Computed values

Crystal, Symmetry, System, Functional, V/N [Å³/atom], expt.
antiperovskite Sc3InN, Pm-3m, -, rev-vdW-DF2, 17.6, volume 17.60 Å³/atom (diffraction)
In3Sb2As, I-4m2, -, r²SCAN, 32.9, -
V2MoGe2, P4/mbm, -1% biaxial strain in the (110) plane, GGA-PBEsol, 14.0, -
cubic PtPdSi2, Fm-3m, -, GGA-PBEsol, 13.9, -
orthorhombic CoRhNiAg, Cmm2, -, GGA-PBEsol, 13.1, -
Li2CdTl, F-43m, -, r²SCAN, 19.5, -
PdCo3Au3In5, P3m1, -, HSE, 19.9, -
rhombohedral Nb2NiAl3, R-3m, -, r²SCAN, 14.8, -
Ba2LaTaO6, R-3, +0.75% uniaxial strain along [1-100], BEEF-vdW, 16.6, -
Ta2GaC MAX phase, -, at 16 GPa, GGA-PBEsol, 13.1, -
orthorhombic CeRuFe, Imma, -, PET-OMat-S (machine-learned potential), 17.0, -
triclinic C4H20Al4Cl2P2O6, P-1, -, r²SCAN+D3(BJ), 10.8, -
hexagonal ZrO, P-62m, at 10 GPa, mBEEF, 12.3, ZrO (Fm-3m) at ambient pressure: volume 12.33 Å³/atom (diffraction)
triclinic Ba8Cu3Ag3Zn2, P1, -, GGA-PBEsol, 32.9, -
ScGaAl2N4, Cm, -, GGA-PBEsol, 11.6, -
hexagonal Hf3PbC2, P6_3/mmc, -, r²SCAN, 16.0, -